First-principles data

Calculations on Pt5HgP [P4/mmm, No. 123] ((001) in-plane biaxial strain of +3.6%) with PBE yield a near-Fermi-level density of states (DOS, window half-width ≈ 0.2 eV) of 0.653 states/eV per atom, a strain energy per atom of 35.78 meV atom⁻¹ and a mean in-plane stress σ∥ (positive = tensile) of 8.715 GPa.

Calculations on LaYO3 (lanthanum yttriate) [P3m1, No. 156] (+1% strain applied along the [11-20] axis) with HSE06@PBE yield a calculated minimum direct energy gap of 6.307 eV.

With PET-OMAD-S+D3(BJ) (machine-learned potential), we obtain for sinoite (disilicon dinitride oxide) (-1% strain applied along the [001] axis) a strain energy per atom of 1.009 meV atom⁻¹ and a uniaxial stress (tension positive) of -2.806 GPa.

With HSEsol, we obtain for a two-dimensional crystal of Ga4Se3S (biaxial strain ε∥ = +1%) (remark: doubtful: the step to a band edge, which was taken from another method's bands, may not hold here) a VBM depth below vacuum of 6.43 eV.

Calculations on KVOF3 [C2/m, No. 12] with PBE+U yield an E_f of -3.00 eV per atom.

With r2SCAN, we obtain for szomolnokite (H2FeSO5) (under +0.75% shear between [100] and [010]) (remark: not the ground state) a magnetic moment per atom of 0.44 Bohr magnetons per atom.

Experimentally, CuGaO2 (Pna21) has an optical gap of 1.47 eV (at an unstated temperature, by diffuse reflectance, on a powder). Calculations on CuGaO2 [Cmc21] (at 10 GPa) with PBEsol+U (remark: doubtful: the gap is so narrow that the bands may be crossed or inverted) yield a calculated minimum direct energy gap of 0.172 eV.

In the lab, MgZn2O3 (alloy, P63mc) shows a band gap of 3.99 eV (film, optical transmission). Calculations on MgZn2O3 [Cmc21, No. 36] (under +3% shear between [010] and [100]) with LDA+U yield a calculated bandgap energy of 2.18 eV.

Calculations on Na2MgSe2 [Ibam, No. 72] (-1.2% strain applied along the [001] axis) with PBEsol yield a lowest q = 0 optical phonon frequency ν_opt (minus sign if imaginary) of 48.26 cm-1, an average high-frequency dielectric constant of 4.434 and a static refractive index n(0) averaged over directions of 2.106.

As measured, WN (P-6m2) has a volume of 10.23 Å³/atom (diffraction). Calculations on WN [P63/mmc] with PBEsol yield a mean atomic volume of 10.0 Å^3/atom.

With MACE-MPA-0 (machine-learned potential), we obtain for ScBiTi2O6 [R3, No. 146] a lowest q = 0 optical phonon frequency ν_opt (minus sign if imaginary) of 80.43 cm-1.

With PBEsol, we obtain for HfZrO4 (hafnium zirconate) [P-4m2, No. 115] ((001) in-plane biaxial strain of +1%) a cell length a of 3.605 angstrom, a cell parameter along the c axis of 5.134 angstrom, a density of 8.306 g cm⁻³, a mean NN distance of 2.076 angstrom, a shortest Zr nearest-neighbour distance of 2.082 angstrom and a maximum distance from Zr to its first-shell neighbors of 2.082 angstrom.